Simulation summary

## ordered Sn0.5Si0.5O2 (Cmmm), +1% uniaxial strain along [100], other dimensions held
r²SCAN results
calculated smallest direct gap: 2.833 eV

## NaLaSn2O6 (Fm-3m), at 2.5 GPa
GGA-PBE results
calculated smallest direct gap: 1.973 eV

## Rb2MoO4 (C2/m), +1.5% uniaxial strain along [100]
GGA-PBE results
calculated smallest direct gap: 4.491 eV

## ordered Sn0.5Si0.5C (P-4m2)
HSE06@PBE results
calculated smallest direct gap: 2.816 eV

## defect chalcopyrite CdGa2Se4
HSE06@PBE results
calculated smallest direct gap: 2.276 eV
experimental value: smallest direct gap = 2.32 eV (thiogallate, 300 K, allowed transition, optical)

## ordered Hf0.5Zr0.5O2 (Pc), -2.4% uniaxial strain along [001]
GGA-PBEsol results
calculated smallest direct gap: 4.173 eV

## Ag2Se (Pn-3m)
GGA-PBE results
calculated smallest direct gap: 1.483 eV
experimental value: Ag2Se (P212121): band gap = 0.07 eV (approximate)

## Li2BiNbO6 (R-3)
HSEsol results
calculated smallest direct gap: 2.799 eV

## Al3Ga3WO12 (R3)
HSE06@PBE results
calculated smallest direct gap: 4.898 eV

## SrSi6N8 (Imm2), -3% uniaxial strain along [001]
PBE+D3 results
calculated smallest direct gap: 3.694 eV

## Ca3WO6 (P21/c), +0.8% biaxial strain in the (001) plane
mBJ results
calculated smallest direct gap: 4.308 eV

## Ga2Te2Se, atomically thin sheet
GLLB-SC results
calculated smallest direct gap: 1.198 eV

## fluorite-type SiO2 (Fm-3m)
GGA-PBE results
calculated smallest direct gap: 2.088 eV
experimental value: SiO2 (P42/mnm): optical gap = 8.75 eV (single crystal, 290 K, optical absorption threshold)

## BaTi2O5 (C2), -1.2% biaxial strain in the (100) plane
PBEsol+U results
calculated smallest direct gap: 2.886 eV

## CdIn2Se4 (P-42m), +1% biaxial strain in the (001) plane, other dimensions held
r²SCAN results
calculated smallest direct gap: 1.299 eV
experimental value: unstrained CdIn2Se4 (α, P-42m): smallest direct gap = 1.65 eV (thermoreflectance)

## ordered In0.5GaAl0.5O3 (R3)
HSE06@PBE results
calculated smallest direct gap: 4.523 eV